Computed values

orthorhombic Ag2GeTe2Se (Cmc21), (100) surface | r2SCAN+rVV10 | ionization energy 5.14 eV
GaAlN2 (Pna21) | DFT-HSE06 | magnetization M 0.00 μB/atom
cubic vanadium cobalt boride (V3Co20B6) (Fm-3m) | DFT-r2SCAN | K0 240 GPa
HfNbC2 (R-3m) | DFT-r2SCAN | line resistivity at 8 nm linewidth and 300 K (square cross-section, r2SCAN) 34.3 μΩ-cm
triclinic Hg3GeO4 (P1) | DFT-r2SCAN | formation energy -0.82 eV per atom
wurtzite-stannite Cu2MgSiS4, (010) surface | r2SCAN+rVV10 | surface formation energy 0.41 J/m^2
MgTe (F-43m) | DFT-HSE06 | calculated lowest direct bandgap 3.27 eV; vs experiment: band gap = 3.5 eV (quoted in the Experimental column of Table 1)
tetragonal sodium silver oxide (NaAgO) (I4/mmm) | r2SCAN+rVV10 | formation energy -0.90 eV per atom
SrBi4Ti4O15 (I4/mmm) | DFT-HSE06 | magnetization M 0.00 μB/atom
PbBiO2Br (I4mm) | r2SCAN+rVV10 | volume 20.3 Å³/atom
dolomite CaMg(CO3)2 (R-3) | DFT-HSE06 | calculated lowest direct bandgap 7.69 eV
orthorhombic silver magnesium gallium telluride (AgMgGaTe3) (C2221), carriers: holes, per-atom: 0.1 | DFT-r2SCAN | SC transition temperature (r2SCAN, hole-doped, 0.1 h⁺/atom) 0.3 K | anisotropic Tc at a doping of 0.1 holes per atom (r2SCAN) 0.3 K | EPC constant λ at a p-type doping level of 0.1 holes/atom (r2SCAN) 0.43 | r2SCAN logarithmically averaged phonon energy ħω_log at a doping of 0.1 holes per atom 5.8 meV
Ag2ZnGeTe4 (I-4), temperature: 600, bands: hse06, doping: 20 | Boltzmann transport with scattering in proportion to the density of states (r2SCAN's bands fitted to HSE06's, with spin-orbit coupling) | thermopower at 600 K for electron doping of 10²⁰ cm⁻³ in the DOS scattering model -3 μV/K | thermopower at p = 10²⁰ cm⁻³ and T = 600 K with a scattering rate proportional to the density of states 83 μV/K
cubic BaBi3 intermetallic (Pm-3m), (221) surface | r2SCAN+rVV10 | vacuum work function 3.45 eV
Ba3Ag2Au3 (P-62m) | r2SCAN with the coupling to phonons | Sommerfeld constant γ from r2SCAN 8.30 mJ/(mol K²)
cubic magnesium molybdenum oxide (MgMo2O4) (Fd-3m) | r2SCAN, with a core hole | site-averaged oxygen 1s XPS binding energy calculated with a core hole 530.92 eV | ΔEB of O 1s (max − min over sites) 0.00 eV
orthorhombic Cu2CdSiSe4 (Pmn21) | r2SCANh | volume 22.4 Å³/atom
Au2InGa2 (P63/mmc) | r2SCAN+rVV10 | calculated energy band gap 0.00 eV
4H-Ag (P63/mmc) | DFT-r2SCAN | λ⟨ω²⟩ 26.5 meV² | Allen-Dynes logarithmic average frequency ωln (r2SCAN, any SOC correction included) 11.9 meV
orthorhombic La3SiN (Pnma), wavelength: 1550, thickness: 10 | DFT-PBEsol | CIELAB b* 6 | C*ab 6 | α_sol (flat surface) 47 % | light transmittance τv of a layer of thickness 10 nm under daylight illumination 30 % | width of the photon-energy range with indefinite permittivity 0.00 eV | polarization-dependent reflectance difference (1550 nm) 6 points
monoclinic yttrium molybdenum oxide (Y2MoO6) (C2/c) | r2SCAN0, of the electrons alone, at long wavelengths | Δn 0.066 | n 1.979
antiperovskite La3SnN | Eliashberg theory (on r2SCAN's linear response, with PBEsol's spin-orbit correction) | r2SCAN superconducting coherence length in the clean limit, including any spin-orbit correction 237 nm | λ × mean-squared phonon energy from r2SCAN (SOC correction included, if any) 171 meV² | logarithmic average phonon frequency ω_log 11.4 meV
monoclinic Ag2HgGeSeS3 (Cm) | G0W0@r2SCAN, with spin-orbit coupling where it matters, averaged at 300 K, over all directions | mean effective mass of conduction electrons from one-shot GW 0.14 m0
monoclinic Ca2LaSbO6 (P21/c) | DFT-HSE06 | calculated energy band gap 5.35 eV